Simulation summary

compound & symmetry & system & theory & remark & result & measured \\
\hline
Ga$_{2}$Ge$_{2}$O$_{7}$(010) surface & P2$_{1}$/c & 4.9 Å thick layer & DFT (r2SCAN) & - & conduction band minimum below the vacuum level 5.27 eV & - \\
NiPd$_{2}$Sn$_{4}$(10-11) surface & R-3m & 10.8 Å thick layer & DFT (r2SCAN) & - & specific surface energy 0.82 J m-2 & - \\
GeInTe$_{3}$(100) surface & P2$_{1}$/m & 11.1 Å thick layer & optB86b-vdW & doubtful & work function 4.83 eV & - \\
CoNi$_{3}$Si$_{7}$V & Amm2 & substitutional Ga on the Si site (Ga$_{\mathrm{Si}}$) (site 3 of 5), site fraction 1/14 & DFT (r2SCAN) & - & substitutional energy 0.13 eV & - \\
AlSb & P4$_{2}$/mnm & neutral He interstitial (He$_{\mathrm{i}}$), Al-rich limit, 32-atom supercell & r2SCAN+D4 & - & E$_{form}$ 0.37 eV & - \\
ordered W$_{0.5}$Mo$_{4.5}$Ge$_{3}$ & C2 & substitutional vanadium on the Mo site (6-fold site), site fraction 1/18 & r2SCAN+rVV10+SOC & doubtful: it includes the strain energy of another functional's geometry & substitutional energy -0.86 eV & - \\
Mg$_{2}$SrZn$_{2}$ & I4/mmm & neutral Sr-on-Zn antisite (SrZn), 25-site supercell & DFT (r2SCAN) & - & average DOS within approximately ±0.4 eV of the Fermi level 0.557 states/eV per atom & - \\
In$_{5}$IrRh$_{4}$(110) surface & P4/mmm & 8.8 Å thick layer & DFT (r2SCAN) & - & work function 4.62 eV & - \\
BeGeN$_{2}$(110) surface & I-42d & 7.4 Å thick layer & hybrid DFT (HSE06) & - & calculated band gap E$_{g}$ 3.15 eV & bulk BeGeN2 (Pmc21): band gap 4.9 eV (powder, diffuse reflectance) \\
Pd$_{5}$SiY & P4/mmm & neutral Pd vacancy (VPd) (11-fold site), 28-atom host supercell, chemical potentials taken from the elemental phases & DFT (PBEsol) & - & E$_{form}$ 2.00 eV & - \\
CoMoRu$_{5}$ & P3m1 & - & DFT (r2SCAN) & - & average DOS within approximately ±0.4 eV of the Fermi level 0.922 states/eV per atom; spin polarization near E$_{F}$ -5.10 %; highest spin magnetic moment among all atomic sites 1.793 μ_B & - \\
Hg3S2F2 & I213 & O substituting for F, 6.25% O & hybrid DFT (HSE06) & - & net spin magnetic moment per cell 1 μ_B; highest spin magnetic moment among all atomic sites 0.594 μ_B & - \\